Computed values

crystal  symmetry  case  method  remark  result  measured
2H-TaS<sub>2</sub>  -  Mg<sub>Ta</sub> defect, 1 out of 8  r2SCAN-L  doubtful: the cells may differ in a second way, such as a distortion that only some of them made, so their differences needn't come from the stated change  density of states within about 0.4 eV of the Fermi level 0.528 states/eV per atom  -
Fe3Ge2  C2/m  Co substituting for Fe, 1 in 18  GGA-PBEsol  -  density of states within about 0.4 eV of the Fermi level 0.781 states/eV per atom; spin polarisation near the Fermi level -44.29 %; net spin moment of the cell 28.09 μB; largest spin moment on one atom 1.783 μB  -
rhombohedral MgPbSe<sub>2</sub>(11-20) surface  R3m  8.0 Å thick film  r2SCAN+rVV10  -  ionization potential 5.03 eV  -
TiPtAl  P63/mmc  neutral Pt vacancy, 36-atom cell, from the pure elements  GGA-PBEsol  -  defect formation energy 3.18 eV  -
rhombohedral Ba<sub>2</sub>SrReO<sub>6</sub>  R-3  -  r²SCAN  -  calculated widest gap near the Fermi level 2.110 eV; calculated gap between filled and empty levels 0.144 eV  -
rhombohedral Sc<sub>2</sub>O<sub>3</sub>  R-3c  -  MN15  -  calculated band gap 7.90 eV  Sc2O3 (Ia-3): band gap = 6.3 eV
rhombohedral RuIrNi<sub>2</sub>Al<sub>4</sub>  R-3m  -  SOGGA  doubtful: it includes the strain energy of another functional's geometry  energy of formation -0.71 eV per atom  -
orthorhombic FeAl(001) surface  Imma  8.2 Å thick film  GGA-PBEsol  -  net moment 0.95 μB per atom  -